Computed values

Q: What does GGA-PBEsol give for GaYN$_{2}$ (R$\bar{3}$m)?
A: The static dielectric constant is 50.8.

Task: estimate the r²SCAN result for HfZrTi2Ge4Si4 (C222) (+0.75% uniaxial strain along [010]).
Answer: longest distance from Ti to its first shell of neighbours 2.962 Å and mean transverse strain -0.133 %

Q: What does rigid-ion Morse (force field) give for stishovite (SiO$_{2}$) (P4$_{2}$/mnm)?
A: The volume is 8.4 Å³/atom.
As measured, it has a volume of 7.77 Å³/atom (300 K, diffraction).

Task: estimate the LDA result for HfGeTiO$_{6}$ (P3m1).
Answer: volume 9.4 Å³/atom

Task: estimate the r²SCAN result for Ni.
Answer: elastic constant C12 173.6 GPa, elastic constant C44 142.4 GPa, largest spin moment on one atom 0.737 μB, Poisson's ratio (Hill average) 0.292, longitudinal speed of sound in a polycrystal 6.230 km/s and transverse speed of sound in a polycrystal 3.377 km/s
Measurements on it find a C12 of 151 GPa, a C44 of 124.7 GPa (cubic, single crystal, 298 K), an ordered moment of 0.62 μB (for Ni, neutron scattering), a Poisson's ratio of 0.31 (fcc), a longitudinal speed of sound of 5700 m/s (293 K) and a transverse speed of sound of 3105 m/s (fcc, polycrystal).

Q: What does rigid-ion Morse (force field) give for ordered Mg$_{0.5}$Zn$_{0.5}$O (P$\bar{4}$m2)?
A: The bulk modulus is 136 GPa.

Task: estimate the Stillinger-Weber (force field) result for Cd3ZnS4 (Cm).
Answer: volume 23.5 Å³/atom

Task: estimate the GGA-PBEsol result for Ga4AlBN6 (P3m1).
Answer: lattice constant a 3.086 Å, lattice constant c 15.03 Å, density 5.366 g/cm³ and mean distance to the nearest neighbour 1.834 Å

Task: estimate the PET-MAD-S 1.6 (machine-learned potential) result for AgSc$_{2}$GeN$_{4}$ (P$\bar{6}$m2).
Answer: volume 12.9 Å³/atom

Q: What does r²SCAN give for HfS (P6$_{3}$mc)?
A: The formation energy is -1.18 eV/atom.

Q: What does GGA-PBE give for TiSrO$_{3}$ (P4mm)?
A: The volume is 12.3 Å³/atom.
Experimentally, TiSrO3 (Pm-3m) has a volume of 11.85 Å³/atom (diffraction).

Task: estimate the PET-OMat-S (machine-learned potential) result for Ga$_{5}$B$_{2}$N$_{7}$ (R3m).
Answer: volume 10.1 Å³/atom

Q: What does rSCAN give for V$_{2}$SnNiO$_{8}$ (C2/m)?
A: The calculated band gap is 2.21 eV.

Task: estimate the HSE result for LiVI$_{2}$F (C2/m) (lattice fixed to that of VCuI$_{2}$F).
Answer: magnetic moment 0.00 μB/atom

Task: estimate the GGA-PBE result for BiPb (P4/mmm) (biaxial ε$_{∥}$ = -1%, (110) plane) (remark: doubtful: the k-mesh, or the interpolation on it, may be too coarse).
Answer: lattice constant a 3.545 Å, lattice constant c 5.121 Å, mean distance to the nearest neighbour 3.545 Å, shortest distance from Pb to its first shell of neighbours 3.545 Å, longest distance from Pb to its first shell of neighbours 3.606 Å and strain normal to the (110) plane 1.605 %

Q: What does GGA-PBEsol give for rhombohedral LaAlO3 (R-3c) (+2% uniaxial strain along [0001])?
A: The mean transverse strain is -0.381 %.